{"compound": "FeTa3S6", "space_group": "P6322", "method": "r2SCAN", "highest magnetic moment on any atom [μ_B]": 3.22, "magnetisation μ0M [T]": 0.00, "magnitude of the spin polarization at the Fermi level [%]": 0.00, "FM stabilisation energy against the most favourable competing order [meV per magnetic atom]": -155}
{"compound": "MnCo5Ga6", "space_group": "P4/mmm", "method": "r2SCAN", "highest magnetic moment on any atom [μ_B]": 3.17, "magnetisation μ0M [T]": 0.17, "magnitude of the spin polarization at the Fermi level [%]": 9, "FM stabilisation energy against the most favourable competing order [meV per magnetic atom]": 26}
{"compound": "Ti3Ni13", "space_group": "P-6m2", "method": "r2SCAN", "highest magnetic moment on any atom [μ_B]": 0.97, "magnetisation μ0M [T]": 0.21, "magnitude of the spin polarization at the Fermi level [%]": 81, "FM stabilisation energy against the most favourable competing order [meV per magnetic atom]": 7}
{"compound": "Ba2MnTe3", "space_group": "Pnma", "method": "r2SCAN+rVV10", "highest magnetic moment on any atom [μ_B]": 4.30, "magnetisation μ0M [T]": 0.00, "FM stabilisation energy against the most favourable competing order [meV per magnetic atom]": -33}
{"compound": "Cu2MoO5", "space_group": "C2/m", "method": "r2SCANh", "highest magnetic moment on any atom [μ_B]": 0.71, "magnetisation μ0M [T]": 0.00, "FM stabilisation energy against the most favourable competing order [meV per magnetic atom]": -4}
{"compound": "TcNi7", "space_group": "Fm-3m", "method": "r2SCAN", "highest magnetic moment on any atom [μ_B]": 1.37, "magnetisation μ0M [T]": 0.85, "magnitude of the spin polarization at the Fermi level [%]": 28, "FM stabilisation energy against the most favourable competing order [meV per magnetic atom]": 48}
{"compound": "MnIn6Bi2", "space_group": "Amm2", "method": "r2SCAN+rVV10", "highest magnetic moment on any atom [μ_B]": 3.85, "magnetisation μ0M [T]": 0.00, "magnitude of the spin polarization at the Fermi level [%]": 0.00, "FM stabilisation energy against the most favourable competing order [meV per magnetic atom]": -42}
{"compound": "Co21Ga2B6", "space_group": "Fm-3m", "method": "revTPSS", "remark": "the magnetic order is undecided", "highest magnetic moment on any atom [μ_B]": 1.80, "magnetisation μ0M [T]": 0.91, "magnitude of the spin polarization at the Fermi level [%]": 58}
{"compound": "GeVO(PO4)", "space_group": "P21/c", "method": "r2SCAN+U", "highest magnetic moment on any atom [μ_B]": 1.52, "magnetisation μ0M [T]": 0.00, "FM stabilisation energy against the most favourable competing order [meV per magnetic atom]": -1}
{"compound": "α-NiMoO4", "lab value": "ordered moment 1.45 μB (for Ni, 1.5 K, neutron powder diffraction)", "method": "r2SCAN+U", "remark": "the magnetic order is undecided", "highest magnetic moment on any atom [μ_B]": 1.69, "magnetisation μ0M [T]": 0.32, "FM stabilisation energy against the most favourable competing order [meV per magnetic atom]": 0.0}
{"compound": "NiTaO4", "space_group": "I41md", "method": "r2SCAN", "highest magnetic moment on any atom [μ_B]": 0.98, "magnetisation μ0M [T]": 0.18, "FM stabilisation energy against the most favourable competing order [meV per magnetic atom]": 29}
{"compound": "CaRhO4", "space_group": "Pbcn", "method": "r2SCAN", "highest magnetic moment on any atom [μ_B]": 1.08, "magnetisation μ0M [T]": 0.43}
{"compound": "Sr2CoO4", "space_group": "I4/mmm", "method": "r2SCAN", "remark": "the magnetic order is undecided", "highest magnetic moment on any atom [μ_B]": 1.69, "magnetisation μ0M [T]": 0.26, "magnitude of the spin polarization at the Fermi level [%]": 66, "FM stabilisation energy against the most favourable competing order [meV per magnetic atom]": 0.0}
{"compound": "La2MgMnO6", "space_group": "R-3", "method": "r2SCAN+U", "highest magnetic moment on any atom [μ_B]": 2.57, "magnetisation μ0M [T]": 0.00, "FM stabilisation energy against the most favourable competing order [meV per magnetic atom]": -4}
{"compound": "Cu2MnAl Heusler alloy", "space_group": "Fm-3m", "lab value": "ordered moment 3.7 μB (for Mn, 77 K, neutron diffraction), saturation magnetisation 0.912 T (low temperature, T to 0 K)", "method": "r2SCAN", "highest magnetic moment on any atom [μ_B]": 3.74, "magnetisation μ0M [T]": 0.86, "magnitude of the spin polarization at the Fermi level [%]": 9, "FM stabilisation energy against the most favourable competing order [meV per magnetic atom]": 95}
{"compound": "Sr4CdTl3", "space_group": "I4/mmm", "method": "r2SCAN+rVV10", "highest magnetic moment on any atom [μ_B]": 0.17, "magnetisation μ0M [T]": 0.00, "magnitude of the spin polarization at the Fermi level [%]": 0.00, "FM stabilisation energy against the most favourable competing order [meV per magnetic atom]": -6}
{"compound": "NaBi2FeO6", "space_group": "P21", "method": "r2SCAN+U", "highest magnetic moment on any atom [μ_B]": 3.89, "magnetisation μ0M [T]": 0.00, "FM stabilisation energy against the most favourable competing order [meV per magnetic atom]": -42}
{"compound": "GdCo3Ga2", "space_group": "P6/mmm", "method": "r2SCAN", "remark": "the magnetic order is undecided", "highest magnetic moment on any atom [μ_B]": 7.22, "magnetisation μ0M [T]": 0.51, "magnitude of the spin polarization at the Fermi level [%]": 31, "FM stabilisation energy against the most favourable competing order [meV per magnetic atom]": -42}
{"compound": "Ca2HoBiMn4O12", "space_group": "Pm", "method": "r2SCAN", "remark": "4f moments left out", "highest magnetic moment on any atom [μ_B]": 2.98, "magnetisation μ0M [T]": 0.75, "magnitude of the spin polarization at the Fermi level [%]": 100, "FM stabilisation energy against the most favourable competing order [meV per magnetic atom]": 26}
{"compound": "Mg2NiIr5B2", "space_group": "P4/mbm", "method": "r2SCAN", "remark": "the magnetic order is undecided", "highest magnetic moment on any atom [μ_B]": 0.83, "magnetisation μ0M [T]": 0.00, "magnitude of the spin polarization at the Fermi level [%]": 0.00, "FM stabilisation energy against the most favourable competing order [meV per magnetic atom]": -1}
{"compound": "LuTiO3 perovskite", "method": "r2SCAN+U", "highest magnetic moment on any atom [μ_B]": 0.68, "magnetisation μ0M [T]": 0.21, "FM stabilisation energy against the most favourable competing order [meV per magnetic atom]": 4}
{"compound": "CaLaCoNbO6", "space_group": "Pc", "method": "r2SCAN+U", "highest magnetic moment on any atom [μ_B]": 2.62, "magnetisation μ0M [T]": 0.00, "FM stabilisation energy against the most favourable competing order [meV per magnetic atom]": -6}
{"compound": "Sr2MnSbO6", "space_group": "I4/m", "method": "r2SCAN+U", "highest magnetic moment on any atom [μ_B]": 3.34, "magnetisation μ0M [T]": 0.37, "FM stabilisation energy against the most favourable competing order [meV per magnetic atom]": 8}
{"compound": "Hf2ZrCo9", "space_group": "R-3m", "method": "r2SCAN", "highest magnetic moment on any atom [μ_B]": 1.66, "magnetisation μ0M [T]": 0.82, "magnitude of the spin polarization at the Fermi level [%]": 51, "FM stabilisation energy against the most favourable competing order [meV per magnetic atom]": 31}
{"compound": "Ti3Ni2In", "space_group": "P4/mmm", "method": "r2SCAN", "highest magnetic moment on any atom [μ_B]": 0.80, "magnetisation μ0M [T]": 0.00, "magnitude of the spin polarization at the Fermi level [%]": 0.00, "FM stabilisation energy against the most favourable competing order [meV per magnetic atom]": -9}
{"compound": "La8Ge5Te", "space_group": "I-4", "method": "r2SCAN", "remark": "the magnetic order is undecided", "highest magnetic moment on any atom [μ_B]": 0.09, "magnetisation μ0M [T]": 0.04, "magnitude of the spin polarization at the Fermi level [%]": 31, "FM stabilisation energy against the most favourable competing order [meV per magnetic atom]": 1}
{"compound": "Mn3GeC", "space_group": "I4/mcm", "method": "r2SCAN", "highest magnetic moment on any atom [μ_B]": 3.00, "magnetisation μ0M [T]": 0.21, "magnitude of the spin polarization at the Fermi level [%]": 30, "FM stabilisation energy against the most favourable competing order [meV per magnetic atom]": -64}
{"compound": "AlV3O6", "space_group": "C2", "method": "r2SCAN+U", "remark": "the magnetic order is undecided", "highest magnetic moment on any atom [μ_B]": 1.65, "magnetisation μ0M [T]": 0.22, "FM stabilisation energy against the most favourable competing order [meV per magnetic atom]": -44}
{"compound": "MnCd", "space_group": "Pm-3m", "method": "r2SCAN", "remark": "the magnetic order is undecided", "highest magnetic moment on any atom [μ_B]": 4.16, "magnetisation μ0M [T]": 1.32, "magnitude of the spin polarization at the Fermi level [%]": 40, "FM stabilisation energy against the most favourable competing order [meV per magnetic atom]": 1}
{"compound": "Fe3Pt4Cu", "space_group": "P4/mmm", "method": "r2SCAN", "highest magnetic moment on any atom [μ_B]": 3.31, "magnetisation μ0M [T]": 1.15, "magnitude of the spin polarization at the Fermi level [%]": 50, "FM stabilisation energy against the most favourable competing order [meV per magnetic atom]": 6}
{"compound": "LaMnSbO6", "space_group": "P312", "method": "r2SCAN", "remark": "the magnetic order is undecided", "highest magnetic moment on any atom [μ_B]": 2.52, "magnetisation μ0M [T]": 0.29, "FM stabilisation energy against the most favourable competing order [meV per magnetic atom]": -4}
{"compound": "Fe7Al12", "space_group": "P-1", "method": "r2SCAN", "highest magnetic moment on any atom [μ_B]": 2.40, "magnetisation μ0M [T]": 0.00, "magnitude of the spin polarization at the Fermi level [%]": 0.00, "FM stabilisation energy against the most favourable competing order [meV per magnetic atom]": -7}